Simulation summary

1. copper germanium selenide in Cc: PET-MAD-S 1.6 (machine-learned potential) E_f -0.29 eV per atom; vs measured: formation enthalpy = -173.9 kJ/mol (powder, 298 K, EMF with a solid Cu+ electrolyte)
2. K2O6BrCl in R3m: PBEsol E_f -0.78 eV per atom
3. CsRbMg2Br3I3 in P-6m2: PBEsol E_f -1.60 eV per atom
4. LaSi2TaO8 in I-4m2: PBE (remark: doubtful: it includes the strain energy of another functional's geometry) E_f -2.76 eV per atom
5. Ca3AsPO8 in R3m: PBE E_f -2.43 eV per atom
6. BaSrNb6O12 in R3m: SevenNet-0 (machine-learned potential) E_f -2.17 eV per atom
7. ordered PbS0.5Se0.5 in P4mm: PET-OMAD-S (machine-learned potential) E_f -0.53 eV per atom
8. ordered Ta0.5Nb0.5 in Cmmm: r2SCAN E_f 0.00 eV per atom
9. SnBiSbTe4 in R3m: r2SCAN+rVV10 (remark: doubtful: it includes the strain energy of another functional's geometry) E_f -0.23 eV per atom
10. Ni3Sn2Sb2 in C2/m: vdW-DF-cx (remark: doubtful: it includes the strain energy of another functional's geometry) E_f -0.10 eV per atom
11. ordered Hf0.5Zr0.5S2, 2D slab: PBE (remark: doubtful: it includes the strain energy of another functional's geometry) E_f -1.56 eV per atom
12. Pb2TiSnO6 in Fm-3m: PBE E_f -1.83 eV per atom
13. ordered Al0.375Ga0.625As in Cm: PBE E_f -0.40 eV per atom
14. Mg5ZnO6 in C2/m: PBEsol E_f -2.59 eV per atom
15. Cs2PbSnBr6 in P4/mmm: r2SCAN (remark: doubtful: it includes the strain energy of another functional's geometry) E_f -1.54 eV per atom
16. tantalum(V) oxide in Cmmm: PBEsol (remark: doubtful: it includes the strain energy of another functional's geometry) E_f -2.90 eV per atom; vs measured: Ta2O5 (phase not stated): formation enthalpy = -2020 kJ/mol, or -2.99 eV/atom
17. BiSb3Te6 in Pm: MACE-MPA-0+D3(BJ) (machine-learned potential) E_f -0.17 eV per atom
18. GdZn in Pm-3m: PBE E_f -0.36 eV per atom
19. InGaAsSb in Cm: PET-MAD-S 1.6 (machine-learned potential) E_f -0.27 eV per atom
20. RhIrO4 in Cmmm: PBE E_f -0.84 eV per atom
21. Sn3PtS2Se6, 2D slab: r2SCAN E_f -0.43 eV per atom
22. Pb4CdTe5 in I4/m: PBEsol E_f -0.34 eV per atom
23. Hf3SeS5 in P31m: PBE+D3(BJ) E_f -1.64 eV per atom
24. Ru2FePb in Fm-3m: PBEsol E_f 0.41 eV per atom
25. ordered Ga0.6Al0.4As in R3m: PBE E_f -0.40 eV per atom
26. ordered InSe0.5S0.5 in P3m1: PET-OMat-S+D3(BJ) (machine-learned potential) E_f -0.54 eV per atom
27. zirconium orthogermanate in I-4m2: PBE E_f -2.42 eV per atom
28. In4Te2SeS in Cm, 2D slab, 1-layer: LDA (remark: doubtful: it includes the strain energy of another functional's geometry) E_f -0.33 eV per atom
29. ScGe2SbSe5 in P3m1: PET-MAD-S 1.6 (machine-learned potential) (remark: doubtful: it includes the strain energy of another functional's geometry) E_f -0.66 eV per atom
30. CsSnI3 in Pnma: PET-OMat-S (machine-learned potential) E_f -1.09 eV per atom
31. InBAl8As6Sb4 in Pm: PBE (remark: doubtful: it includes the strain energy of another functional's geometry) E_f -0.18 eV per atom
32. Mg6TeSeO12 in R-3: rSCAN (remark: doubtful: it includes the strain energy of another functional's geometry) E_f -2.30 eV per atom